Computed values

hcp elemental manganese, (0001) surface plane, 8.0 Å thick / DFT-PBEsol (remark: doubtful) / surface energy σ 2.94 J/m²
ordered Al0.5Ga1.5O3 (space group Cm), neutral vacancy on the oxygen sublattice (site 6 of 6), 30-atom host supercell / DFT-PBEsol / average nearest-neighbor outward relaxation at the defect site -0.035 Å / greatest distance moved by any host atom 0.404 Å
ordered Hf0.5Zr0.5O2 (space group P21), (100) surface plane, 10.1 Å thick / DFT-PBE / calculated bandgap 3.42 eV
Hf2CO (space group R-3m), (10-10) surface, 3.7 Å film / DFT-PBEsol / average nearest-neighbor distance 2.091 Å / film thickness measured between the outermost atomic centers 3.827 Å / shortest interatomic distance d_min 1.988 Å
cuprostibite (dicopper antimonide) / DFT (LDA) (remark: doubtful: it includes the strain energy of another functional's geometry) / formation energy from the elements 0.05 eV/atom [expt.: formation enthalpy = -2.75 kcal/mol]
NbBiC2 (space group R3m), two-dimensional (2D) nanosheet, 1-layer-thick film / r2SCAN+rVV10 (remark: doubtful) / EA 5.02 eV
hexagonal close-packed aluminium / MEAM (force field) / V/N 16.7 Å³ per atom [expt.: Al (Fm-3m): volume = 16.60 Å³/atom (diffraction)]
MoTiP2 (space group Imm2), (010) surface plane, 9.8 Å thick / DFT-PBEsol / surface energy σ 2.74 J/m²
YB6 (space group Pm-3m) / SCAN / density of states within about 0.4 eV of the Fermi energy 0.117 states/eV per atom
C3Si3N8 (space group Pm) / DFT (r2SCAN) (remark: doubtful) / formation energy from the elements -0.09 eV/atom
magnesium metasilicate (space group C2/m) / DFT-PBEsol / lowest optical phonon frequency at Γ (imaginary shown as negative) 150.6 cm-1
CoRu3 (space group C2/m), (001) surface plane, 4.6 Å thick / DFT (r2SCAN) (remark: doubtful: it includes the strain energy of another functional's geometry) / surface energy σ 2.93 J/m²
In2GaAl2P5 (space group Cm) / DFT-PBEsol / calculated bandgap 1.36 eV
ordered In0.5Al0.5As0.5Sb0.5 (space group Pmm2), substitutional cadmium impurity at the indium site, sublattice concentration 1/8 / revPBE / calculated energy gap between occupied and unoccupied states 0.000 eV
BiCu4AsP2S4 (space group Pm) / DFT-PBE (remark: doubtful: it includes the strain energy of another functional's geometry) / mixing energy relative to Cu4BiAs3S4 and Cu4BiP3S4 in the Pm structure 3.093 meV per atom
calcium disilicide, slab model of the (11-20) surface, thickness ≈ 8 Å / DFT (r2SCAN) / density of states within about 0.2 eV of the Fermi energy 0.314 states/eV per atom
dhcp cobalt metal, (0001) surface plane, 4.0 Å thick / DFT (LDA) / density of states within about 0.2 eV of the Fermi energy 0.792 states/eV per atom / degree of spin polarisation around E_F -53.76 % / largest atomic spin magnetic moment 1.680 μ_B
Ti4Pt4SnPb3 (space group P-43m) / DFT-PBEsol / CBM effective mass 0.65 m0
Ga2AlIn9As12 (space group Cm) / DFT-PBE / V/N 28.2 Å³ per atom
PtZrSn2S4Se4, neutral tin-on-selenium antisite defect (next to 2 Sn and 1 Zr) in a sheet, 36-atom host supercell / hybrid DFT (HSE06) (remark: doubtful: the step to a band edge, which was taken from another method's bands, may not hold here) / EA 4.72 eV
cubic GaV4S8 / DFT-PBE / V/N 17.8 Å³ per atom [expt.: volume = 17.34 Å³/atom (diffraction)]
AlGaIn4N6 (space group P3m1), neutral gallium self-interstitial, vs. pure elements, 36 atoms/cell / DFT-PBE (remark: doubtful: it includes the strain energy of another functional's geometry) / formation energy 4.10 eV
α-molybdenum digermanide, (001) surface plane, 8.5 Å thick / DFT-PBE (remark: doubtful: it includes the strain energy of another functional's geometry) / surface energy σ 2.19 J/m²
ordered Sn0.5Ge0.5O2 (space group P21/c), (001) surface plane, 10.3 Å thick / DFT-PBE / EA 6.17 eV
Ge5Si2C (space group P3m1), (11-20) surface, 7.5 Å film / DFT-PBE (remark: doubtful: it includes the strain energy of another functional's geometry) / surface energy σ 0.77 J/m²
orthorhombic germanium(II) sulfide (space group Pnma), two-dimensional (2D) nanosheet, 1-layer-thick film / PBE0@PBE / calculated bandgap 2.97 eV [expt.: GeS (Pnma): band gap = 1.6 eV (nanostructure, 60 layers, absorption edge)]
silver indium disulfide (space group P3m1) / DFT (LDA) (remark: doubtful: it includes the strain energy of another functional's geometry) / formation energy from the elements -0.42 eV/atom
GaFeMnAs (space group P21), (001) surface plane, 14.1 Å thick / DFT-PBEsol / average nearest-neighbor distance 2.372 Å / film thickness measured between the outermost atomic centers 12.88 Å / shortest interatomic distance d_min 2.296 Å
silver indium ditelluride (space group R3m), neutral vacancy on the tellurium sublattice (next to 1 Ag and 3 In), 28-atom host supercell / DFT-PBE / density of states within about 0.4 eV of the Fermi energy 0.397 states/eV per atom
ZnBe3S2Te2 (space group R3m), (11-20) surface plane, 9.6 Å thick / hybrid DFT (HSE06) / EA 3.29 eV
Al5GaN6 (space group Cm), neutral gallium self-interstitial, 36-atom host supercell / DFT (r2SCAN) / calculated energy gap between occupied and unoccupied states 0.236 eV
Cr2VO6 (space group P42/mnm), (001) surface plane, 8.6 Å thick / DFT-PBEsol / average nearest-neighbor distance 1.793 Å / film thickness measured between the outermost atomic centers 7.145 Å / shortest interatomic distance d_min 1.770 Å